Calculated properties

alpha-Ga$_4$GeO$_8$ / r2SCAN / ion-clamped dielectric constant: 3.62 / frequency of the lowest Γ-point optical mode: 110 1/cm / top of the phonon spectrum at Γ with the LO–TO correction applied: 821 1/cm
KMgP (P4/nmm) / r2SCAN / ion-clamped dielectric constant: 5.34 / frequency of the lowest Γ-point optical mode: 108 1/cm / top of the phonon spectrum at Γ with the LO–TO correction applied: 365 1/cm / 1/ε$_∞$ − 1/ε_0: 0.0890
PbS (I41/amd) / r2SCAN / ion-clamped dielectric constant: 12.13 [lab value: PbS (cubic, Fm-3m): electronic permittivity = 17.2]
Zn3WO6 (R3) / HSE06 / ion-clamped dielectric constant: 4.43 / frequency of the lowest Γ-point optical mode: 58 1/cm / top of the phonon spectrum at Γ with the LO–TO correction applied: 884 1/cm
iron zirconium selenide FeZrSe (F-43m, no. 216) / r2SCAN / ion-clamped dielectric constant: 19.55 / minimum optical vibrational frequency: 202 1/cm / top of the phonon spectrum at Γ with the LO–TO correction applied: 320 1/cm / maximum refractive index n over all polarization directions: 4.42 / average Born effective charge of Fe: -6.15 e
LiICl$_4$ (P4/n, no. 85) / r2SCAN / ion-clamped dielectric constant: 3.70
calcium titanium arsenide Ca$_5$Ti$_2$As$_6$ (Pbam, no. 55) / r2SCAN / ion-clamped dielectric constant: 9.48 / frequency of the lowest Γ-point optical mode: 49 1/cm / top of the phonon spectrum at Γ with the LO–TO correction applied: 348 1/cm
orthorhombic TiRbF₅ (Pmmn) / r2SCAN / ion-clamped dielectric constant: 2.33 / frequency of the lowest Γ-point optical mode: 41 1/cm / top of the phonon spectrum at Γ with the LO–TO correction applied: 758 1/cm / wavenumber of the lowest infrared-active vibration: 67 1/cm / zero-frequency birefringence: 4.35
lithium aluminum chloride LiAlCl$_4$ (I-4, no. 82) / r2SCAN / ion-clamped dielectric constant: 2.46
potassium nickel fluoride K$_2$NiF$_6$ (Fm-3m, no. 225) / r2SCAN / ion-clamped dielectric constant: 2.35
Te$_3$O$_5$F$_2$ (P2$_1$, no. 4) / r2SCAN / ion-clamped dielectric constant: 4.07
potassium aluminum oxide KAlO$_2$ (Ima2, no. 46) / r2SCAN / ion-clamped dielectric constant: 2.59
BiThO$_6$I (Pc, no. 7) / r2SCAN / ion-clamped dielectric constant: 5.21
CaZnS$_4$C$_4$N$_4$ (C2, no. 5) / r2SCAN / ion-clamped dielectric constant: 3.19 / frequency of the lowest Γ-point optical mode: 50 1/cm / top of the phonon spectrum at Γ with the LO–TO correction applied: 2212 1/cm
fergusonite-type TaSmO$_4$ / r2SCAN / ion-clamped dielectric constant: 4.30 / frequency of the lowest Γ-point optical mode: 106 1/cm / top of the phonon spectrum at Γ with the LO–TO correction applied: 832 1/cm / mean wavenumber of the polar vibrational modes: 180 1/cm
PON (Ima2, no. 46) / HSE06 / ion-clamped dielectric constant: 2.83 / frequency of the lowest Γ-point optical mode: -126 1/cm / top of the phonon spectrum at Γ with the LO–TO correction applied: 1624 1/cm
MgBe2F6 (P1) / r2SCAN / ion-clamped dielectric constant: 1.76 / frequency of the lowest Γ-point optical mode: 81 1/cm / top of the phonon spectrum at Γ with the LO–TO correction applied: 1038 1/cm
SnS (P21/m) / r2SCAN / ion-clamped dielectric constant: 14.04 [lab value: SnS (Pnma): electronic permittivity = 14 (single crystal, along c, 300 K, oscillator fit to polarised far-infrared reflectivity)]
Sr(N3)Cl (P21/m) / r2SCAN / ion-clamped dielectric constant: 3.10
ZrNI (R-3m, no. 166) / r2SCAN / ion-clamped dielectric constant: 6.73
Li2Sn2Te3 (R-3m) / r2SCAN / ion-clamped dielectric constant: 15.27 / frequency of the lowest Γ-point optical mode: 16 1/cm / top of the phonon spectrum at Γ with the LO–TO correction applied: 322 1/cm
K$_3$CO$_3$F (R3m, no. 160) / r2SCAN / ion-clamped dielectric constant: 2.21 / frequency of the lowest Γ-point optical mode: 74 1/cm / top of the phonon spectrum at Γ with the LO–TO correction applied: 1457 1/cm / mean wavenumber of the polar vibrational modes: 137 1/cm
half-Heusler IrZrSb / r2SCAN / ion-clamped dielectric constant: 14.68 / frequency of the lowest Γ-point optical mode: 169 1/cm / maximum phonon frequency ω$_{max}$: 225 1/cm
Na2HPO4 (Pmn21) / r2SCAN / ion-clamped dielectric constant: 2.09 / frequency of the lowest Γ-point optical mode: 84 1/cm / top of the phonon spectrum at Γ with the LO–TO correction applied: 3125 1/cm